We ran r²SCAN on substitutional vanadium on the Pt site in Al3Pt2 (space group P-3m1) (1 in 18) and found that its cell length a is 4.221 Å, its c lattice constant is 5.196 Å, its ⟨d⟩ from the doped site to its 11 NNs is 2.715 Å and its per-atom volume change ΔV/V0 is 0.595 %. We ran r²SCAN on substitutional Ca on the vanadium site (Ca_V) in α-V2Zn3O8 (1 in 4) (remark: doubtful) and found that its computed widest gap in the density of states around EF is 1.772 eV. When undoped V2Zn3O8 (Cmce) is measured, the band gap is 2.96 eV (powder, UV-vis absorption edge with integrating sphere). When GaAg2PdY4 (space group R-3m) is calculated with LDA, the electronic DOS in a window of about ±0.4 eV centered on the Fermi energy is 0.704 states/eV per atom. When GeSiC (space group Cm) is calculated with r²SCAN, the E_form is 0.37 eV per atom. We ran r²SCAN on the (010) surface of CoLaC2 (space group Cc) (5.4 Å film) and found that its VBM depth below vacuum is 2.84 eV. When the (001) surface of Zn8Pt2Mn (space group Immm) (10.5 Å film) is calculated with r²SCAN+rVV10 (remark: not the ground state), the specific surface energy is 1.81 J/m2. We ran LDA on substitutional Sr on the Rb site (SrRb) (next to 3 Bi and 6 K) in Rb2K4SbBi (space group P-6m2) (12.5% Sr) (remark: doubtful) and found that its net magnetic moment of the simulation cell (spin only) is 0.000 μ_B and its maximum local spin moment is 0.000 μ_B. We ran PBEsol on the (110) surface of NbW5Mo4 (space group P4/mmm) (4.5 Å film) and found that its electronic DOS in a window of about ±0.2 eV centered on the Fermi energy is 0.976 states/eV per atom. We ran EAM (force field) on Ni3Pt2Co (space group P3m1) and found that its bulk modulus K is 188 GPa. We ran optB88-vdW on substitutional Pt on the Nb site (PtNb) in NbLiO2 (space group P6_3/mmc) (1 in 8) and found that its computed widest gap in the density of states around EF is 0.334 eV and its computed energy gap between occupied and unoccupied states is 0.000 eV. We ran PBEsol on CdCu2SiTe3S (space group Pc) and found that its E_form is -0.20 eV per atom. When Al4Ir2Mn (space group R-3m) is calculated with PBEsol, the E_form is -0.69 eV per atom.